Y2Si7O2 (R-3m) by HSE -> calculated bandgap 1.20 eV
Rb2Sn2O3 (Pnma) by TASK -> calculated bandgap 4.10 eV
Bi2O3 (Pa-3) by HSE -> calculated bandgap 3.78 eV [experiment: Bi2O3 (α, monoclinic, P21/c): band gap 2.8 eV]
In3AsSe3 (Cm) by HSE -> calculated bandgap 0.91 eV
K2Hf3O6(O2) (Cmcm) by HSE -> calculated bandgap 3.39 eV
NaBiS2 (C2/c) by r²SCAN -> calculated bandgap 1.13 eV [experiment: NaBiS2 (alloy, Fm-3m): band gap 1.4 eV (nanostructure, optical absorption)]
MgMn4Be10As10 (C2/m) by HSE -> calculated bandgap 0.81 eV
Nb2MoSb2AsTe4 (I-42m) by r2SCAN+rVV10 -> calculated bandgap 0.66 eV
RuP3 (Im-3) by r2SCANh -> calculated bandgap 0.00 eV
ZnGeN2 (P-4m2) by HSE -> calculated bandgap 2.50 eV [experiment: ZnGeN2 (Pna21): band gap 3.2 eV]
Zn2Mn2GeO8 (C2/m) by HSE -> calculated bandgap 3.06 eV
K2Ba3Ta2W2O15 (P-3m1) by HSE -> calculated bandgap 4.17 eV
Ba8Bi7NiO24 (R-3) by r²SCAN -> calculated bandgap 0.00 eV
Sr4BiAsO (I4mm) by HSE -> calculated bandgap 1.66 eV
Cs8AuTl6In5 (R-3c) by r2SCAN+rVV10 -> calculated bandgap 0.79 eV
KAlO2 (Pbca) by r2SCAN+rVV10 -> calculated bandgap 4.93 eV